DFT results

## BaBi2O6 [Fddd]
r²SCAN with spin–orbit coupling results
E$_g$ (r2SCAN+SOC): 1.64 eV
observed: BaBi2O6 (P-31m): band gap 2.6 eV (powder, 295 K, diffuse reflectance)

## CaCuN [Cmcm, no. 63]
r²SCAN with spin–orbit coupling results
E$_g$ (r2SCAN+SOC): 0.51 eV

## rubidium tetrabromozincate [Pnma, no. 62]
r²SCAN with spin–orbit coupling results
E$_g$ (r2SCAN+SOC): 4.29 eV

## Cs$_2$Pb$_2$Si$_2$O$_7$ [P$\bar{3}$m1, no. 164]
r²SCAN with spin–orbit coupling results
E$_g$ (r2SCAN+SOC): 3.70 eV